Simulation summary

| crystal | symmetry | case | method | atomic volume [Å³ per atom] | experiment |
|---|---|---|---|---|---|
| In2AuCu | P4/mmm, #123 | at 10 GPa | DFT (PBEsol) | 16.9 | - |
| Al2Ir | P-62m, #189 | - | LAK | 14.5 | - |
| Pd2ScZn2 | C2/m, #12 | - | DFT (r2SCAN) | 15.8 | - |
| NiAs-type PtSn | P63/mmc | - | WC | 20.4 | volume = 19.78 Å³/atom (diffraction) |
| Zr2Mg3 | R-3m, #166 | - | hybrid DFT (HSE06) | 23.5 | - |
| TlInZnSiTe4 | I222 | - | SevenNet-0 (machine-learned potential) | 31.7 | - |
| Sc6AsPS4 | C2/m, #12 | - | r2SCAN+rVV10 | 18.2 | - |
| Hf2SiB6 | P6/mmm | - | DFT (PBEsol) | 9.5 | - |
| Al5InAs6 | P-31m | - | HSE03 | 19.0 | - |
| dicalcium stannate (Ca2SnO4) | Pbam, #55 | -3% biaxial strain in the (001) plane | DFT (r2SCAN) | 12.5 | unstrained Ca2SnO4 (Pbam): volume = 13.02 Å³/atom (diffraction) |
| NbS | P-6m2 | -1% biaxial strain in the (10-10) plane | MS-B86bl | 15.3 | unstrained NbS (P-6m2): volume = 15.55 Å³/atom (diffraction) |
| rock-salt magnesium selenide | Fm-3m, #225 | - | PET-OMAD-S (machine-learned potential) | 20.2 | - |
| Al4AsS3 | I4/mmm, #139 | +1.2% uniaxial strain along [001] | DFT (PBEsol) | 17.1 | - |
| AuY2LiO2Te2 | P-4m2, #115 | - | OFR2 | 19.2 | - |
| TaWMo2P4 | Fmm2 | - | DFT-LDA | 14.3 | - |
| Cd3Se2Te | Imm2, #44 | - | DFT (r2SCAN) | 30.9 | - |